Computed values

Compound, Space group, Method, Result, measured
monoclinic ordered Ba0.2Sr0.2Ca0.6Te, Cm, rev-vdW-DF2, calculated lowest direct bandgap 1.939 eV, -
beta-AgMgSb, P4/nmm, r2SCAN, cell volume per atom 22.5 A^3/atom, AgMgSb (I-4c2): volume = 22.27 Å³/atom (diffraction)